Simulation summary

## Co2CdGe2 (C2/m)
SG4 results
cell volume per atom: 14.7 Å3/atom

## rhombohedral CdTlAs₃O₆ (R3)
PBEsol results
cell volume per atom: 19.4 Å3/atom

## rhombohedral Al₂ZnGeO₆ (R3)
HSE06 results
cell volume per atom: 9.1 Å3/atom

## orthorhombic WSe₃ (Imma)
PET-MAD-S 1.6 (machine-learned potential) results
cell volume per atom: 23.2 Å3/atom

## CuAl2-type Fe₂B
MACE-MPA-0 (machine-learned potential) results
cell volume per atom: 9.0 Å3/atom
observed: volume 9.24 Å³/atom (diffraction)

## chalcopyrite CuInS2 (I-42d)
PBEsol results
cell volume per atom: 20.8 Å3/atom
observed: volume 21.20 Å³/atom (diffraction)

## Ga2Al3P3Bi2 (Imm2)
r2SCAN results
cell volume per atom: 24.4 Å3/atom

## TaMo (Fd-3m)
PBEsol+SOC results
cell volume per atom: 16.3 Å3/atom

## NiAs-type ScTe (P6₃/mmc), under uniaxial strain of +1% in the [11̄00] direction
PBEsol results
cell volume per atom: 24.7 Å3/atom

## LiBaScAs2 (I-4m2)
HSE06 results
cell volume per atom: 25.2 Å3/atom

## CsHTe3 (P21)
PBEsol results
cell volume per atom: 37.0 Å3/atom

## rhombohedral Ni₃AgAu₂In₆ (R3̄), biaxially strained by +1.5% in the (0001) plane
PBEsol results
cell volume per atom: 19.7 Å3/atom

## KRbAg2O4 (Amm2), at 10 GPa
PBEsol results
cell volume per atom: 14.7 Å3/atom

## trigonal Zr₃S₃SeTe₂ (P31m)
r²SCAN+D3(BJ) results
cell volume per atom: 26.2 Å3/atom

## tetragonal ZrTa₃C₄ (I4/mmm)
r2SCAN results
cell volume per atom: 11.5 Å3/atom

## orthorhombic Ge₅Si₂C (Cmm2)
optB88-vdW results
cell volume per atom: 19.8 Å3/atom

## baddeleyite-type HfO₂, P = 2 GPa
HSE06 results
cell volume per atom: 11.2 Å3/atom
observed: HfO2 (P21/c) at ambient pressure: volume 11.53 Å³/atom (diffraction)

## tetragonal AlB₂N₂P (I4̄m2), under uniaxial strain of +3% in the [110] direction
PET-OMAD-S+D3(BJ) (machine-learned potential) results
cell volume per atom: 9.3 Å3/atom

## tetragonal HfGeO₄ (I4₁/amd)
mBEEF results
cell volume per atom: 11.5 Å3/atom
observed: HfGeO4 (I41/a): volume 10.34 Å³/atom (diffraction)

## tetragonal MgGa₂SiN₄ (I4̄2m)
MACE-MPA-0 (machine-learned potential) results
cell volume per atom: 11.2 Å3/atom

## GaAlB2N4 (Amm2), +1.6% biaxial strain in the (001) plane
PBEsol results
cell volume per atom: 8.4 Å3/atom

## Sc2In2O (R-3m)
PBEsol results
cell volume per atom: 18.2 Å3/atom

## rhombohedral In₃AlP₃As (R3m)
PET-OMAD-S (machine-learned potential) results
cell volume per atom: 24.7 Å3/atom

## monoclinic Pd₃CuAg₂O₆ (P2/m)
LDA results
cell volume per atom: 12.4 Å3/atom

## monoclinic Ag₃InGa₂O₆ (C2/m)
MACE-MPA-0 (machine-learned potential) results
cell volume per atom: 13.4 Å3/atom

## Cu3Au-type HfIr₃
MS-B86bl results
cell volume per atom: 15.0 Å3/atom
observed: volume 15.13 Å³/atom (diffraction)

## tetragonal LuZrTi₂P₂ (I4mm), biaxially strained by -0.75% in the (001) plane
HSE06 results
cell volume per atom: 16.8 Å3/atom

## rhombohedral RuTi (R3̄m)
LDA results
cell volume per atom: 13.8 Å3/atom
observed: RuTi (Pm-3m): volume 14.42 Å³/atom (diffraction)

## orthorhombic HfVTi₂N₄ (Cmmm)
PBEsol results
cell volume per atom: 9.6 Å3/atom

## trigonal GaAlPBi (P3m1)
PBEsol results
cell volume per atom: 25.4 Å3/atom

## GeBiTe3 (R-3), +1.5% uniaxial strain along [1-100]
HSE06+D3(BJ) results
cell volume per atom: 31.4 Å3/atom

## tetragonal Rb₂HfCl₄Br₂ (I4/mmm)
PET-MAD-S 1.6+D3(BJ) (machine-learned potential) results
cell volume per atom: 29.9 Å3/atom